RuCuCo (space group Imm2) | PET-OMat-S (machine-learned potential) | compression modulus: 175 GPa
BaAg2Ga (space group R-3m), +1.5% biaxial strain in the (0001) plane, other dimensions held | DFT-PBEsol | mean nearest-neighbor separation: 2.865 angstrom | shortest center-to-vertex distance in the Ag coordination polyhedron: 2.717 angstrom | longest Ag bond length in the first coordination shell: 2.835 angstrom
Ag3In3Sn2 (space group Pm) | MACE-MPA-0 (machine-learned potential) | formation energy per atom: 0.01 eV/atom
Ta2Co (space group I4/mcm), +2% biaxial strain in the (001) plane | PW91 | electronic density of states near the Fermi level (within about 0.2 eV): 0.921 states/eV per atom
GaAlNP (space group Pmc2_1), (001) in-plane biaxial strain of -1.5% | RPBE+D3 | strain energy per atom: 5.816 meV/atom | average of the two in-plane principal stresses (tension taken as positive): -4.058 GPa
AgSbF2Br2 (space group P4mm), (001) in-plane biaxial strain of +1% | PBE+D3(BJ) | theoretical band gap Eg: 0.00 eV
LiZr4N4Cl4 (space group R-3m), (0001) in-plane biaxial strain of -0.75% | PBE+D3(BJ) | cell parameter a: 3.610 angstrom | c-axis length: 56.43 angstrom | volumetric mass density: 4.456 g/cm^3 | mean nearest-neighbor separation: 2.294 angstrom | shortest center-to-vertex distance in the Zr coordination polyhedron: 2.078 angstrom | longest Zr bond length in the first coordination shell: 2.244 angstrom
AgAl3 (space group P4/mmm), (001) in-plane biaxial strain of -1% | DFT (LDA) | theoretical band gap Eg: 0.00 eV
W3Mn3Pt2 (space group P-6m2), (11-20) in-plane biaxial strain of -3% | DFT-PBEsol | mean atomic volume: 13.4 Å³/atom
YNbO4 (space group P21), -1% biaxial strain in the (001) plane | DFT-PBEsol | me*: 1.48 mₑ
ordered Ge0.25Si0.75 (space group P2/m), +1% [100] uniaxial strain, lateral dimensions fixed | DFT-PBE | mean nearest-neighbor separation: 2.383 angstrom | shortest center-to-vertex distance in the Si coordination polyhedron: 2.348 angstrom | longest Si bond length in the first coordination shell: 2.456 angstrom
KMgSb (space group P4/nmm), -4.5% biaxial strain in the (001) plane | GW (G₀W₀@PBE) | theoretical minimum direct band gap: 2.293 eV
ZrSiC2 (space group R3m) | DFT-PBEsol (remark: doubtful) | static εr: 20.8
Pb2Si3C3Sn2 (space group R3m) | MACE-MPA-0 (machine-learned potential) | mean atomic volume: 18.9 Å³/atom
Mg2SSe (space group P4/mmm), -1.5% uniaxial strain along [110] | DFT-PBE | mean atomic volume: 19.7 Å³/atom
Au2Cu2In (space group P3m1) | DFT-PBEsol | electronic density of states near the Fermi level (within about 0.2 eV): 0.292 states/eV per atom
SnGeO4 (space group Cmmm) | LAK | theoretical minimum direct band gap: 2.089 eV
tetragonal perovskite PTO, ε_[110] = +1.5%, uniaxial | GW (G₀W₀@LDA) | theoretical minimum direct band gap: 4.467 eV
PbSn4Se5 (space group I4/mmm), +2.25% uniaxial strain along [100] | PET-OMAD-S (machine-learned potential) | mean atomic volume: 26.9 Å³/atom
indium monosulfide (space group I4/mcm), ε_[110] = +2.25%, uniaxial | revPBE | theoretical band gap Eg: 0.29 eV; vs experiment: unstrained InS (orthorhombic, Pnnm): band gap = 2.11 eV (single crystal, 10 K, optical absorption)
In3Ga4N2As5 (space group R3m) | PET-OMAD-S (machine-learned potential) | Voigt–Reuss–Hill shear modulus: 20.90 GPa | modulus of elasticity (Hill average): 57.06 GPa | C11: 97.61 GPa | C12: 61.59 GPa | C13: 42.64 GPa | C33: 150.2 GPa
Ga2TeSe, sheet, +2% uniaxial strain along a shortest lattice vector | DFT-PBE | frequency of the lowest Γ-point optical mode (negative values denote imaginary frequencies): 48.67 1/cm
CuPt-ordered InGaP2 (space group R3m) | DFT-PBE | mean atomic volume: 23.6 Å³/atom
spinel tricobalt tetrasulfide, (001) in-plane biaxial strain of -2% | DFT-PBE | electronic density of states near the Fermi level (within about 0.4 eV): 0.636 states/eV per atom | strain energy per atom: 7.802 meV/atom | average of the two in-plane principal stresses (tension taken as positive): -4.477 GPa